compound & symmetry & system & method & remark & result & expt. \\
\hline
RhLiS$_{2}$ & R$\bar{3}$m & - & GGA-PBEsol & - & computed energy gap 0.8 eV & - \\
Mn$_{2}$GeCl$_{6}$ & C2/m & constrained to the Mn$_{2}$GeBr$_{6}$ lattice & r²SCAN+rVV10 & - & total magnetic moment per atom 1.1 μ_B/atom & - \\
Li5PO & P4/mmm & - & PBEsol+D3(BJ) & - & direction-averaged hole mass m$_{h}$ (harmonic mean) 0.365 m_0 & - \\
HfVO4 & I41md & - & r²SCAN & - & lattice constant a 6.623 angstrom; c-axis lattice parameter 6.081 angstrom; theoretical density 7.307 g/cm3; average nearest-neighbour interatomic distance 1.938 angstrom; shortest V–neighbor distance in the first coordination shell 1.907 angstrom; distance from V to its farthest first-shell neighbor 2.005 angstrom & - \\
CrCo2Te4 & C2/m & on the lattice of CrRh2Te4 & GGA-PBEsol & - & average nearest-neighbour interatomic distance 2.614 angstrom; Co-site bond length averaged over the 7 nearest neighbours 2.641 angstrom & - \\
Föppl-structure LiO & - & - & HSE06 & - & computed energy gap 4.6 eV & optical gap = 3.0 eV (powder, 295 K, UV/Vis diffuse reflectance) \\
InIrTcTa & P4$_{2}$/mmc & - & r²SCAN & - & N(E) within ~0.2 eV of E$_{F}$ 0.120 states/eV per atom & - \\
Pt$_{2}$CoSc$_{3}$ & P4/mmm & pressurized to 12 GPa & r²SCAN & doubtful & maximum spin magnetic moment on a single atom 1.379 μ_B & - \\
Cs2KAgF6 & Fm-3m & - & r²SCAN & - & average volume per atom 20 Å3/atom & volume = 19.31 Å³/atom (diffraction) \\
Hg$_{2}$SiTe$_{4}$ & I$\bar{4}$2m & - & GGA-PBEsol & - & formation enthalpy -0.1 eV per atom & - \\
Ag2Ga2Se3S & Fmm2 & on the lattice of In2Ga2Se3S & HSE06 & doubtful: the cells may differ in a second way, such as a distortion that only some of them made, so their differences needn't come from the stated change & computed direct band gap 1.617 eV & - \\
AlRu$_{5}$Ti$_{4}$ & P4/mmm & +2.4% axial strain in the [100] direction & r²SCAN & - & c-axis lattice parameter 15.13 angstrom; theoretical density 8.327 g/cm3; average nearest-neighbour interatomic distance 2.636 angstrom; shortest Ru–neighbor distance in the first coordination shell 2.614 angstrom; distance from Ru to its farthest first-shell neighbor 2.707 angstrom; average transverse strain -0.497 % & - \\
AlWO$_{4}$ & C2/m & under biaxial strain of +3% in the (100) plane & r²SCAN & - & computed energy gap 1.3 eV & - \\
LaPdCuZn & R3m & -1% biaxial strain in the (0001) plane & HSE06 & - & average volume per atom 20 Å3/atom & - \\
LaIrH6 & R-3m & on the lattice of LaCrH6 & r²SCAN & - & K$_{0}$ 69 GPa & - \\
PdSr$_{2}$RaO$_{5}$ & Immm & +0.8% axial strain in the [010] direction & v2-sregTM & - & N(E) within ~0.2 eV of E$_{F}$ 0.243 states/eV per atom & - \\
ScPd$_{2}$Te$_{3}$ & P$\bar{3}$m1 & - & WC & - & N(E) within ~0.4 eV of E$_{F}$ 0.510 states/eV per atom & - \\
Ni$_{5}$CrC$_{2}$N$_{2}$ & Cm & pressurized to 3 GPa & r²SCAN & - & distance from N to its farthest first-shell neighbor 2.053 angstrom; relative volume change -1.196 % & - \\
Sn$_{2}$Ca$_{4}$S$_{3}$O$_{5}$ & Pm & under biaxial strain of -0.5% in the (001) plane & HSE06 & - & computed energy gap 1.9 eV & - \\
MgZn2O3 & I-4m2 & +2% biaxial strain in the (110) plane & GGA-PBEsol & - & frequency of the lowest Γ-point optical mode (negative values denote imaginary frequencies) 114.3 cm-1 & - \\
NiPtRhOs & Pmmm & +3.6% equibiaxial strain in (010), other strain components zero & MACE-MPA-0 (machine-learned potential) & - & strain energy 60.32 meV atom⁻¹; direction-averaged in-plane stress σ$_{ip}$ (positive for tension) 17.39 GPa & - \\
Lu2Br5 & P21/m & -3% uniaxial strain along [010] & HISS & doubtful: the average over energy may be far from the value at the Fermi level itself, and can even change the other way & N(E) within ~0.4 eV of E$_{F}$ 0.338 states/eV per atom & - \\
Au$_{2}$Cr & I4/mmm & -1.2% axial strain in the [001] direction & MACE-MPA-0 (machine-learned potential) & - & strain energy 0.914 meV atom⁻¹; σ$_{uniaxial}$ (tensile > 0) -1.436 GPa & - \\
Sr4GaSi3 & Pmm2 & -1% uniaxial strain along [001] & GGA-PBEsol & - & average volume per atom 28 Å3/atom & - \\
AgCuNi$_{12}$Pd$_{2}$ & Cmmm & - & GGA-PBEsol & doubtful: two programs disagree under PBEsol & N(E) within ~0.4 eV of E$_{F}$ 1.454 states/eV per atom & - \\
PtBa$_{4}$SI$_{2}$ & P2/m & - & r²SCAN & - & lattice constant a 8.086 angstrom; b 4.616 angstrom; c-axis lattice parameter 8.763 angstrom; theoretical density 5.438 g/cm3; conventional unit cell angle β 105.8 degrees & - \\
Mg3SSe2 & P3m1 & - & MVS & - & average electron effective mass 0.26 m_0 & - \\
Zr$_{3}$HfO$_{8}$ & C222 & constrained to the HfTi$_{3}$O$_{8}$ lattice & LAK & - & computed direct band gap 4.998 eV & - \\
SnTa$_{4}$C$_{2}$S & P$\bar{6}$m2 & - & r²SCAN & - & theoretical density 12.67 g/cm3; average nearest-neighbour interatomic distance 2.342 angstrom; lattice constant a 3.291 angstrom; c-axis lattice parameter 12.56 angstrom; S-site bond length averaged over the 6 nearest neighbours 2.607 angstrom & - \\
rhombohedral ordered Rb$_{0.75}$K$_{0.25}$InSbH & #160 & - & r²SCAN & - & average electron effective mass 0.09 m_0 & - \\
BaTeSe$_{2}$ & P4mm & - & LDA & doubtful: the k-mesh, or the interpolation on it, may be too coarse & N(E) within ~0.2 eV of E$_{F}$ 0.024 states/eV per atom & - \\
TiCrB4 & P6/mmm & - & MS-PBEl & - & average volume per atom 8 Å3/atom & - \\